Computed values

- cubic GaCo2Ge (space group Fm-3m): GGA-PBEsol (remark: without LO-TO splitting) highest phonon wavenumber at q = 0 (without LO–TO splitting) 220 cm-1
- Ti6C2N (space group P42/mnm), (100) surface, 5.0 Å film: LDA theoretical Eg 0.00 eV
- Pt3Ni2Au (space group P4/mmm): r²SCAN average DOS within approximately ±0.2 eV of the Fermi level 0.853 states/eV per atom, spin polarisation near the Fermi level -57.31 %, maximum atom-resolved spin moment 0.954 μ_B
- WPd5Cu4 (space group P4/mmm): r²SCAN length of lattice vector a 2.802 Å, lattice parameter c 17.32 Å
- trigonal CaGeSeO6 (space group P312), (11-20) face, 7.3 Å slab: GGA-PBEsol ionization potential 7.16 eV
- tetragonal NiRb2H4 (space group I4/mmm): HSE06 average volume per atom 20.1 Å^3/atom
- monoclinic FeLiAs2O7 (space group C2), silicon atom occupying an arsenic lattice site, 1/6 substitution: HSE06 theoretical largest spacing between adjacent energy levels near the Fermi level 1.529 eV, theoretical HOMO-LUMO energy gap ΔEHL 1.045 eV, total spin moment per cell 14 μ_B, maximum atom-resolved spin moment 4.244 μ_B
- triclinic VHgO3 (space group P-1): rev-vdW-DF2 average volume per atom 14.7 Å^3/atom
- monoclinic Ga2Al3N3As2 (space group C2): HSE06 formation energy per atom -0.60 eV atom⁻¹
- trigonal PtSn2Se6 (space group P-31m), free-standing 2D crystal, 4L: HSE06 electron affinity 4.57 eV
- orthorhombic B3N2P (space group C222), oxygen atom occupying a nitrogen lattice site (site 3 of 3), 1/8 substitution: r²SCAN total spin moment per cell 1 μ_B, maximum atom-resolved spin moment 0.125 μ_B
- monoclinic NiZr3Si3 (space group C2/m), germanium atom occupying a silicon lattice site (next to 1 Ni, 1 Si and 7 Zr), 16.7% Ge-doped: r²SCAN average DOS within approximately ±0.4 eV of the Fermi level 0.468 states/eV per atom
- Ba2LiOsO6 (space group Fm-3m), neutral Li vacancy, 40-atom cell: r²SCAN average DOS within approximately ±0.4 eV of the Fermi level 0.472 states/eV per atom
- Sb2SeTe2 (space group P-1), sheet, 2 layers: HSE06+D3 theoretical Eg 0.75 eV; vs observed: bulk Sb2SeTe2 (alloy, R-3m): band gap 0.38 eV (4.2 K, infrared transmission)
- orthorhombic RuTaB (space group Pmma), neutral ruthenium vacancy (3-fold site), 36-site supercell: PBEsol+DMFT maximum dynamically screened moment of a d shell in the paramagnetic state 0.125 μ_B, maximum equal-time d-shell moment 1.529 μ_B
- Cd2ZnSe3 (space group Cmc21), (110) surface, 12.3 Å film: PBEsol+D3 electron affinity 4.41 eV